{"compound": "monoclinic LaScO3", "space_group": "C2/c", "observed": "LaScO3 (perovskite, Pnma): density 5.786 g/cm³ (from unit-cell volume)", "method": "PBEsol", "calculated density [g/cm³]": 5.869, "average distance from each atom to its closest neighbor [Å]": 2.134, "lattice constant a [Å]": 9.902, "unit-cell parameter b [Å]": 5.693, "unit-cell edge length c [Å]": 9.875, "β angle of the conventional unit cell [degrees]": 109.5}
{"compound": "trigonal Ta2HfC2Si", "space_group": "P3m1", "system": "+1.5% [0001]/[1-100] shear strain", "method": "LDA", "DOS near E_F (about ±0.2 eV) [states/eV per atom]": 0.418}
{"compound": "trigonal Al3PAsSb", "space_group": "P3m1", "system": "+2% uniaxial deformation along [11-20]", "method": "PBE", "lattice constant a [Å]": 4.114, "unit-cell edge length c [Å]": 10.08, "calculated density [g/cm³]": 3.425, "average distance from each atom to its closest neighbor [Å]": 2.473, "smallest first-neighbour distance of antimony [Å]": 2.605, "longest center-to-vertex distance in the Sb coordination polyhedron [Å]": 2.679}
{"compound": "TiTaSiGe", "space_group": "Pmm2", "system": "+1% uniaxial strain along [010]", "method": "r2SCAN", "cell volume per atom [Å³/atom]": 15.9}
{"compound": "orthorhombic Pt2Mn3Re3", "space_group": "Amm2", "method": "WC", "remark": "doubtful: it includes the strain energy of another functional's geometry", "formation energy per atom [eV per atom]": -0.17}
{"compound": "hexagonal nickel(II) telluride", "system": "(0001) plane strained biaxially by -1.5%", "observed": "unstrained NiTe (P63/mmc): volume 18.45 Å³/atom (diffraction)", "method": "LAK", "cell volume per atom [Å³/atom]": 19.0}
{"compound": "trigonal HgCdSSe", "space_group": "P3m1", "method": "PET-OMAD-S (machine-learned potential)", "G_VRH [GPa]": 14.38, "aggregate Young's modulus Y (VRH) [GPa]": 39.66, "C11 [GPa]": 75.19, "C12 [GPa]": 48.99, "C13 [GPa]": 38.49, "C33 [GPa]": 88.17}
{"compound": "cubic perovskite lead metastannate", "space_group": "Pm-3m", "observed": "PbSnO3 (Fd-3m): volume 15.39 Å³/atom (diffraction)", "method": "PBE", "cell volume per atom [Å³/atom]": 14.3}
{"compound": "orthorhombic ZrHfSi4", "space_group": "Pmma", "system": "(010) plane strained biaxially by +0.5%", "method": "PBE", "longest center-to-vertex distance in the Si coordination polyhedron [Å]": 2.990, "out-of-plane strain normal to (010) [%]": -0.355}
{"compound": "InGaAl2As2Sb2", "space_group": "Cc", "method": "PBEsol", "remark": "doubtful: it includes the strain energy of another functional's geometry", "ΔE vs. Fmm2 order [meV/atom]": -4.312}
{"compound": "GeSb2Se2Te2", "system": "2D sheet", "method": "PBE0@PBE", "theoretical band gap [eV]": 0.81}
{"compound": "InS", "system": "sheet, +3% biaxial strain in its plane", "method": "HSE06@PBE", "CBM depth below vacuum [eV]": 4.53}